Within LDA, SnCuNi in P3m1 is found to have a computed Eg of 0.00 eV. Within MACE-MPA-0 (machine-learned potential), Pt2LaB2C in I4/mmm is found to have an average volume per atom of 13.7 Å^3/atom. zinc blende GaP in F-43m (+1.6% biaxial strain in the (001) plane) was studied in PBE, where its average volume per atom equals 21.6 Å^3/atom. In the lab, unstrained GaP (F-43m) shows a volume of 20.24 Å³/atom (diffraction). HgMgS2 in P-4m2 (-1% biaxial strain in the (001) plane) was studied in PBEsol, where its computed Eg^dir equals 1.074 eV. hcp Cd in P6_3/mmc (+0.75% biaxial strain in the (10-10) plane) was studied in PBE (remark: doubtful), where its electronic density of states near the Fermi level (within about 0.2 eV) equals 0.271 states/eV per atom and its elastic strain energy equals 1.024 meV per atom. Within PBEsol, δ-HAlO2 in Pmn2_1 (+3% biaxial strain in the (001) plane, other dimensions held) is found to have a me* of 0.38 m₀. Within PBEsol, ZnHgTe2 in P-4m2 is found to have a polycrystalline shear modulus in the Voigt-Reuss-Hill approximation of 18.08 GPa, a Young's modulus (Voigt–Reuss–Hill average) of 47.96 GPa, a highest Γ-point phonon frequency of the simulation cell of 171.8 cm^-1, an E_mix (ref. ZnTe and HgTe, both F-43m) of 12.12 meV per atom, a VRH Poisson's ratio of 0.327 and an aggregate compressional wave velocity VP of 3.177 km s⁻¹. Within r2SCAN, NaCl-type SrS (+1.5% biaxial strain in the (001) plane) (remark: doubtful) is found to have a me* of 0.43 m₀.